Calculated properties

crystal	space group	case	functional	remark	result	expt.
Ca₂Rh	Fm3̄m	(111) surface, 11.8 Å thick film	HSEsol	-	average DOS within approximately ±0.2 eV of the Fermi level 0.698 states/eV per atom	-
La6AuIn2	P-62m	-	HISS	-	calculated band gap E_g 0.00 eV	-
6R-TaSe2	R3m	Na substituting for Ta (site 1 of 2), 1 in 8	SCAN+rVV10	doubtful: it includes the strain energy of another functional's geometry	substitutional energy 1.64 eV	-
Br₂ClY	C2/m	-	optB88-vdW	-	harmonic average of the effective mass of holes over crystal directions 1.248 m_0	-
BLa₂PdPt₆	R3̄m	La-site Ba, substitution level 1/8	r²SCAN	-	substitutional energy 1.33 eV	-
Zr2Pt2GaAl	Amm2	-	SOGGA	-	average DOS within approximately ±0.4 eV of the Fermi level 0.635 states/eV per atom	-
InScYZn	F4̄3m	-	r²SCAN	-	average DOS within approximately ±0.2 eV of the Fermi level 0.682 states/eV per atom; average v_F 3.412 10⁵ m/s	-
Bi₄MgSr₂Zn	C2	neutral vacancy on the Mg sublattice, calculated in a cell of 32 atoms	r²SCANh+SOC	doubtful	calculated largest spacing between adjacent energy levels near the Fermi level 0.230 eV; calculated energy of the lowest unoccupied state relative to the highest occupied state 0.000 eV	-
Co₂Sn₃Y₃	C2/m	(010) surface, 8.6 Å thick film	HSE	-	calculated band gap E_g 0.00 eV	-
B₂GeMnO₆	R3̄	neutral vacancy on the O sublattice, calculated in a cell of 40 atoms	PBEsol+DMFT	-	largest paramagnetic-state d-shell local moment at long times 4.879 Bohr magnetons; highest instantaneous on-site magnetic moment of the d electrons 4.891 Bohr magnetons	-
CdSTe₂Zn₂	P3m1	-	HSE12	-	calculated largest spacing between adjacent energy levels near the Fermi level 1.909 eV; calculated energy of the lowest unoccupied state relative to the highest occupied state 1.909 eV	-
Ni₂Si₂Zr	I4/mmm	Ni-site Pb, substitution level 1/10	SOGGA	-	substitutional energy 4.55 eV	-
Cu₃La₂PdSn₄	C222	-	HSE	-	average DOS within approximately ±0.4 eV of the Fermi level 0.359 states/eV per atom	-
LaB2C6	P6/mmm	-	MACE-MPA-0 (machine-learned potential)	-	cell volume per atom 12.1 Å³/atom	-
BaPdSb₂	P2₁/m	neutral B interstitial defect, pure-element reservoirs, 32-atom supercell	HSE	doubtful: it includes the strain energy of another functional's geometry	E_form 3.11 eV	-
Cu₂Se₄SiZn	Pmn2₁	Se-site Cl (site 3 of 3), substitution level 1/16	GGA-PBEsol	-	calculated largest spacing between adjacent energy levels near the Fermi level 0.541 eV; calculated energy of the lowest unoccupied state relative to the highest occupied state 0.000 eV	undoped Cu2Se4SiZn (wurtz-stannite, Pmn21): band gap = 2.2 eV (indirect, E parallel to c, extrapolated to 0 K)
ScIn2GaN4	R3m	Cd substituting for In (site 2 of 2), 1 in 8	DFT-LDA	-	calculated largest spacing between adjacent energy levels near the Fermi level 0.994 eV; calculated energy of the lowest unoccupied state relative to the highest occupied state 0.000 eV	-
Sr3RhIn3Sn2	P31m	neutral In vacancy, 27-atom cell, from the pure elements	GGA-PBEsol	-	E_form 1.56 eV	-
CrInO₃	R3̄	neutral In antisite on the Cr site, pure-element reservoirs, 40-atom supercell	SCAN+rVV10	doubtful: it includes the strain energy of another functional's geometry	E_form 1.88 eV	-
LiNbO3-type GeO₃Zn	-	-	r²SCAN	-	harmonic average of the effective mass of holes over crystal directions 2.458 m_0	-
As₂In₄NP	Pmm2	-	GGA-PBEsol	-	formation energy per atom -0.06 eV per atom	-
CsH₂N	P1	N-site O, substitution level 1/8	HSE	-	calculated largest spacing between adjacent energy levels near the Fermi level 2.384 eV; calculated energy of the lowest unoccupied state relative to the highest occupied state 0.000 eV	-
HgIn4P4S	R3m	-	GGA-PBEsol	without LO-TO splitting	highest Γ-point phonon frequency 331 cm-1	-
AlCoIrTi	F4̄3m	Ir-site Cu, substitution level 1/8	r²SCAN+rVV10	doubtful: it includes the strain energy of another functional's geometry	substitutional energy 2.19 eV	-
HfPdSi	Pnma	neutral Pd self-interstitial, pure-element reservoirs, 24-atom supercell	r²SCAN	-	E_form 4.40 eV	-
PbS₅Sr₄	I4/mmm	(100) surface, 4.2 Å thick film	r²SCAN	-	E_vac − E_CBM 2.13 eV	-
CsKLiSb	P2₁/m	-	r²SCANh	-	calculated band gap E_g 1.87 eV	-
K2SnSeTe	P-1	As substituting for Se, 1 in 6	r²SCAN+D3(BJ)	doubtful: the moment doesn't fit the electron count, so bands are partly filled on this k-mesh	cell spin magnetic moment 0.833 Bohr magnetons; largest atomic spin magnetic moment 0.090 Bohr magnetons	-
Sc4Ta2B3C	P1	-	MS-B86bl	doubtful: it includes the strain energy of another functional's geometry	E_mix (ref. Sc₂TaC₂ and Sc₂TaB₂, both C2/c) -2.295 meV atom⁻¹	-
Si₂Y	Fddd	-	HSE	-	cell volume per atom 19.1 Å³/atom	Si2Y (P6/mmm): volume = 17.71 Å³/atom (diffraction)
Bi₂Li₃Tb	P3̄m1	-	HSE12	-	calculated band gap E_g 0.00 eV	-
C₇Nb₂Ta₄Ti	Cm	neutral vacancy on the C sublattice (site 7 of 7), pure-element reservoirs, 42-atom supercell	r²SCAN-L	doubtful: it includes the strain energy of another functional's geometry	E_form 0.68 eV	-